Simulation summary

Task: estimate the DFT-PBE result for a sheet of CrCl3.
Answer: electron affinity 4.65 eV

Q: What does DFT (LDA) give for the zinc(II) oxide(10-10) surface (thickness t = 11.4 Å)?
A: The electron affinity is 5.20 eV.
Experiment gives it an electron affinity of 4.6 eV ((10-10) face).